- tetragonal B2 In3 P5 (space group P4/mmm): r2SCAN power reflection coefficient at 589 nm 74.46 %, 589 nm refractive index 2.826, extinction coefficient at 589 nm 5.443, 193 nm refractive index 0.622, extinction coefficient at 193 nm 2.287
- CoCu (space group R-3m): PET-OMat-S (machine-learned potential) formation enthalpy 0.14 eV/atom
- tetragonal CdAu5P (cadmium gold phosphide) (space group P4/mmm): PET-OMat-S (machine-learned potential) elastic modulus C44 9.86 GPa, VRH Poisson's ratio 0.441, longitudinal wave velocity of the polycrystalline aggregate 2.933 km/s, aggregate shear-wave velocity VS 0.953 km/s, Debye temperature from elastic constants 121.8 K
- rhombohedral Bi6 Ge1 Te10 (space group R-3m): PET-MAD-S 1.6+D3(BJ) (machine-learned potential) average volume per atom 33.9 Å3/atom
- tetragonal Ti-Co-Ir-Al compound Ti4CoIr8Al3 (space group P4/mmm), 8 GPa: r2SCAN D(E) averaged from about 0.4 eV below to about 0.4 eV above EF 0.577 states/eV per atom, electron spin polarization in an energy window around EF -14.91 %, highest spin moment of any atom 2.211 Bohr magnetons
- cubic ZrB12 (zirconium boride) (space group Fm-3m), under biaxial strain of +1.2% in the (111) plane: HSE06 D(E) averaged from about 0.4 eV below to about 0.4 eV above EF 0.087 states/eV per atom, E(ε) − E(0) 4.473 meV/atom, average of the two in-plane principal stresses (tension taken as positive) 7.599 GPa
- hexagonal TeSb2 (space group P-3m1), 1 GPa: TASK theoretical VBM–CBM gap 0.00 eV
- tetragonal CaRhN (calcium rhodium nitride) (space group P42/mmc): PBEsol average volume per atom 15.7 Å3/atom
- cubic Ni-Au-In compound Ni2AuIn (space group Pm-3m): HSE06 (remark: doubtful: it includes the strain energy of another functional's geometry) formation enthalpy -0.08 eV/atom
- Ir2ZnAl (space group P4/mmm): RPA@r2SCAN configurational energy (Fm-3m ordering taken as zero) 20.97 meV/atom
- HfZrSiO6 (space group P3m1), on the lattice of HfZrTiO6: r2SCAN mean NN distance 2.015 Å, ⟨dNN⟩ (Si site, 8-fold coordination) 2.031 Å
- hexagonal Mg-Cu-Al compound Mg2CuAl (space group P63/mmc): SevenNet-l3i5 (machine-learned potential) elastic modulus C44 22.71 GPa, VRH Poisson's ratio 0.343, longitudinal wave velocity of the polycrystalline aggregate 5.406 km/s, aggregate shear-wave velocity VS 2.646 km/s, Debye temperature from elastic constants 340.8 K
- trigonal Ge1 O6 Pb1 Se1 (space group P312): PBEsol formation enthalpy -1.22 eV/atom
- tetragonal MnCoTiSi2 (manganese cobalt titanium silicide) (space group I-4m2): MACE-MPA-0 (machine-learned potential) formation enthalpy -0.53 eV/atom
- orthorhombic Al1 As1 Ga1 P1 (space group Pmm2), under biaxial strain of -1% in the (001) plane: PBEsol (remark: without LO-TO splitting) highest-frequency Γ mode without LO–TO splitting 426 cm⁻¹
- tetragonal Ge2 Hf1 O8 Ti1 (space group I-4), under biaxial strain of +1.6% in the (001) plane, other dimensions fixed: r2SCAN median of the optical transition energies 7.551 eV, E(ε) − E(0) 9.117 meV/atom, average of the two in-plane principal stresses (tension taken as positive) 9.543 GPa
- wurtzite ZnTe (space group P63mc): PBEsol average electron effective mass 0.09 m₀ [experiment: ZnTe (F-43m): electron mass 0.124 m_e]
- hexachlorobenzene (C6Cl6), under biaxial strain of +1% in the (100) plane: rVV10 average volume per atom 18.1 Å3/atom
- WSe2 (space group P-6m2), -1.5% biaxial strain in the (0001) plane: rev-vdW-DF2 average electron effective mass 0.47 m₀
- monoclinic C18H10Cl2O2S2 (space group P21/c): M05-2X theoretical minimum direct energy gap 4.270 eV
- monoclinic Mn3AlTe6 (manganese aluminum telluride) (space group Pm): HSE06 highest spin moment of any atom 4.189 Bohr magnetons
- rhombohedral Y2CoCuO6 (yttrium cobalt copper oxide) (space group R-3): r2SCAN highest spin moment of any atom 1.050 Bohr magnetons
- monoclinic MnMoO4 (manganese molybdenum oxide) (space group C2/c): rVV10 (remark: not the ground state) average volume per atom 12.1 Å3/atom [experiment: MnMoO4 (C2/m): volume 14.23 Å³/atom (diffraction)]
- rhombohedral Hg2 Se1 Te4 Zn3 (space group R3m): Stillinger-Weber (force field) average volume per atom 29.1 Å3/atom
- triclinic Ag4 O8 Si1 Sn1 Zn2 (space group P1), under biaxial strain of -1.6% in the (100) plane: PBEsol average volume per atom 13.5 Å3/atom
- monoclinic Ag2 Cd1 Ge1 S3 Te1 (space group Pc): PBEsol average electron effective mass 0.11 m₀
- tetragonal Rb3RhO4 (rubidium rhodium oxide) (space group I4/mmm), [100] axis strained uniaxially by -3%: PBEsol+SOC magnetic moment 0.25 μB per atom
- cubic Cu6ZnO8 (copper zinc oxide) (space group Fm-3m): OFR2 D(E) averaged from about 0.4 eV below to about 0.4 eV above EF 0.464 states/eV per atom
- Pb4SnS3Se2 (space group I4/mmm), +1% uniaxial strain along [110]: HSE06 lattice parameter along the a axis 4.278 Å, lattice constant c 30.08 Å, ρ 7.248 g/cc, mean NN distance 2.949 Å, minimum distance from Sn to its nearest neighbors 2.969 Å, distance from tin to the furthest atom in its first coordination sphere 3.042 Å
- orthorhombic BaNb2O6 (barium niobium oxide) (space group Pbcn): MACE-MPA-0 (machine-learned potential) average volume per atom 15.4 Å3/atom [experiment: BaNb2O6 (P21/c): volume 13.86 Å³/atom (diffraction)]
- rhombohedral O6 Si1 Sn1 Zn2 (space group R3): rSCAN theoretical VBM–CBM gap 2.90 eV
- monoclinic Al1 As1 P1 Y1 (space group Cm), fixed SbAlPAs cell: PBEsol theoretical minimum direct energy gap 0.296 eV